First-principles data

Al3ZnSr2 in Cm
functional: DFT-r2SCAN
theoretical band gap: 0.00 eV

ZnNb2Se4 in C2/m
functional: DFT-r2SCAN
theoretical band gap: 0.00 eV

CuNa4TeO6 in C2/c
functional: r2SCAN+U
theoretical band gap: 2.14 eV

WSe2 (tungsten diselenide) in P-6m2
functional: DFT-HSE06
theoretical band gap: 1.89 eV
experiment: WSe2 (P-6m2): optical gap 1.74 eV (film, 1 layer, 12 K, micro-photoluminescence)

NbRbF5 in C2/c
functional: DFT-HSE06
theoretical band gap: 2.28 eV

V2ULi2Se6 in C2/m
functional: DFT-r2SCAN
theoretical band gap: 0.00 eV

Hg2U in P6/mmm
functional: DFT-r2SCAN
theoretical band gap: 0.00 eV

W2NiLa2Ba2O12 in R-3m
functional: DFT-HSE06
theoretical band gap: 4.09 eV

NbNaKBr6 in P-31c
functional: r2SCAN+rVV10
theoretical band gap: 0.32 eV

PtBaGe2Si in I4mm
functional: DFT-HSE06
theoretical band gap: 0.00 eV

Fe2Mo2O7(SeO3)2·H2O in C2/c
functional: DFT-HSE06
theoretical band gap: 3.55 eV

FeMgGeO4 in Imma
functional: DFT-HSE06
theoretical band gap: 2.58 eV

WCl6 in P-3m1
functional: DFT-HSE06
theoretical band gap: 2.40 eV

Mn2CrO4 in C2/c
functional: DFT-HSE06
theoretical band gap: 2.62 eV

AuSr2Sb2 in C2/m
functional: DFT-HSE06
theoretical band gap: 0.00 eV

AuNaF6 in R-3
functional: DFT-HSE06
theoretical band gap: 4.54 eV

Na2Mg2(C2O4)3·2H2O in P21/c
functional: DFT-HSE06
theoretical band gap: 5.49 eV

AlAu4Cu2Y in R-3m
functional: DFT-r2SCAN
theoretical band gap: 0.00 eV

TmGdCl6 in C2
functional: DFT-HSE06
remark: 4f levels left out
theoretical band gap: 5.79 eV

Pu2SrNaTe4 in P2/m
functional: DFT-HSE06
theoretical band gap: 0.00 eV

HgHfGeO5 in C2/c
functional: DFT-HSE06
theoretical band gap: 3.53 eV

Rh4Sr2Ge3Sb in P-4m2
functional: DFT-r2SCAN
theoretical band gap: 0.00 eV

CdCr2P4O14 in P-1
functional: DFT-HSE06
theoretical band gap: 4.28 eV

Y2Ge2O7 (yttrium pyrogermanate) in P-1
functional: DFT-HSE06
theoretical band gap: 5.37 eV